Calculated properties

Crystal	Space group	Case	Theory	Remark	Result	experiment
Ba2ZnV2O8	P21/c	-	HSE06+D3	-	enthalpy of formation -2.71 eV atom⁻¹	-
galena (PbS)	Fm-3m	-	r²SCANh	-	frequency of the q = 0 transverse optical mode 32.2 cm⁻¹	zone-centre TO phonon 67 cm⁻¹ (NaCl type, 77 K)
M'-YTaO4	P2/c, no. 13	-	HSE06, corrected for spin-orbit coupling	-	computed band gap Eg 5.74 eV	band gap 5.1 eV (powder, absorption edge and luminescence excitation)
ZrGeO4	I41/a, no. 88	-	HSEsol	-	incompressibility 246 GPa	bulk modulus 238 GPa (high-pressure angle-dispersive powder X-ray diffraction)
cubic Laves phase LaIr2	-	-	optB88-vdW	-	cell volume per atom 19.4 Å³/atom	volume 18.92 Å³/atom (diffraction)
DyCuGe	P63mc, no. 186	-	HSEsol	-	cell volume per atom 18.2 Å³/atom	-
Cu2Sb	P4/nmm	-	vdW-DF3-opt2	-	cell volume per atom 16.4 Å³/atom	volume 16.28 Å³/atom (diffraction)
orthorhombic K2SO4	-	-	DFT-r2SCAN	-	cell volume per atom 15.3 Å³/atom	volume 15.52 Å³/atom (296 K, diffraction)
ZrW2O8	P213	-	revPBE+D3	D3 may have made this false	incompressibility 85 GPa	bulk modulus 75.5 GPa (alpha, cubic, single crystal, 300 K, pulse-echo ultrasound)
Bi2I4O13	P212121, no. 19	-	DFT-PBE	-	enthalpy of formation -0.57 eV atom⁻¹	-
brunogeierite (Fe2GeO4)	-	structure optimized with r2SCAN+U	G0W0 from r²SCAN+U with spin-orbit coupling	-	computed band gap Eg 1.97 eV	optical gap 2.3 eV (spinel, single crystal, approximate, optical absorption edge)
Zr2InC MAX phase	-	-	revTPSS	-	enthalpy of formation -0.82 eV atom⁻¹	-
Ba2V2Te2O11	P21/m, no. 11	-	r²SCAN+D3	-	cell volume per atom 16.0 Å³/atom	volume 16.18 Å³/atom (293 K, diffraction)
rhodochrosite (MnCO3)	R-3c	-	DFT (LDA)	-	enthalpy of formation -1.56 eV atom⁻¹	formation enthalpy -881.6 kJ/mol (hexagonal, 298 K)
NdB6	Pm-3m, no. 221	-	DFT-HSE06	-	G_iso 116 GPa; isotropic Young's modulus 287 GPa; isotropic Poisson's ratio 0.239; C11 490 GPa; C12 29.6 GPa; C13 29.6 GPa	C11 469 GPa (single crystal, 200 K, ultrasonic), C12 73 GPa (single crystal, 200 K, ultrasonic)
B1 CaO	-	-	revTPSS	-	enthalpy of formation -3.01 eV atom⁻¹	formation enthalpy -635.09 kJ/mol (lime, 298 K, calorimetry)
zircon-type YVO4	-	-	rev-vdW-DF2	-	lattice parameter along the a axis 7.141 Å; lattice parameter c 6.293 Å	a = 7.12, c = 6.289 Å (diffraction)
CsErZnTe3	Cmcm, no. 63	-	SCAN	4f levels left out	computed smallest direct gap 1.65 eV	band gap 2.12 eV (approximate value)
orthorhombic K3SbS4	-	-	vdW-DF2	-	enthalpy of formation -1.04 eV atom⁻¹	-
tetradymite-type Sb2Te2Se	-	-	PBE0	-	computed smallest direct gap 1.10 eV	band gap 0.34 eV (296 K, optical transmission)
Ti3GeC2	P63/mmc, no. 194	-	r²SCANh	without LO-TO splitting	maximum zone-center phonon frequency (no LO-TO splitting) 691 cm⁻¹	highest zone-centre phonon 664 cm⁻¹ (highest Raman-active mode, A1g, Raman spectroscopy)
Eu2ZnGe2OS6	P-421m, no. 113	-	BLYP	in its own antiferromagnetic order	magnetic moment per atom 0.00 μB/atom	-
Tl4CdI6	P4/mnc, no. 128	r2SCAN+rVV10 optimized structure	an optimally tuned hybrid with spin-orbit coupling	-	computed smallest direct gap 2.75 eV	band gap 2.8 eV
monoclinic K3YF6	-	-	RPBE	the highest polar mode's	frequency of the q = 0 transverse optical mode 368 cm⁻¹	-